Crystal; Symmetry; System; experiment; Theory; Volume [Å³ per atom]
Ga3P2As; I-4m2; -; -; DFT-LDA; 20.4
HfTiN2; P4/mmm; -; -; PET-MAD-S 1.6 (machine-learned potential); 10.7
Lu2SiGe; Pmn21; -; -; SevenNet-l3i5 (machine-learned potential); 20.9
stannite Cu2MnSnS4; -; +1.5% (001) biaxial strain; -; MACE-MPA-0 (machine-learned potential); 20.8
ordered Ga0.5Al0.5P; P-4m2; -; -; GFN1-xTB (tight binding); 21.9
ordered In0.25Sc0.25Al0.5N; P3m1; -; -; PET-MAD-S 1.6 (machine-learned potential); 12.6
TaNbS5; Amm2; -; -; PET-OMat-S (machine-learned potential); 25.0
Ga2AlAs3; Imm2; ε_[010] = -0.8%, uniaxial; -; PBE+D3; 23.2
NbSe2Br2; C2/m; +3.6% (001) biaxial strain; unstrained NbSe2Br2 (C2/m): volume = 25.58 Å³/atom (293 K, diffraction); SevenNet-l3i5+D3(BJ) (machine-learned potential); 26.4
KIn2Ga; F-43m; -; -; PET-MAD-S 1.6 (machine-learned potential); 26.8
Ir5Co3Al8; Amm2; +2% (100) biaxial strain; -; DFT-LDA; 12.7
ordered Ge0.875Si0.125; Cmm2; -; -; GFN1-xTB (tight binding); 24.0
GaBPAs; P3m1; -2.4% (0001) biaxial strain; -; PET-MAD-S 1.6 (machine-learned potential); 16.2
CdZnSeTe; R3m; +1.5% uniaxial strain along [1-100]; -; DFT (PBEsol); 28.2
low quartz (SiO2); -; -; volume = 13.03 Å³/atom (diffraction); Vashishta (force field); 12.6
HfMoP2; Imm2; -0.8% uniaxial strain along [001]; -; DFT (PBEsol); 15.7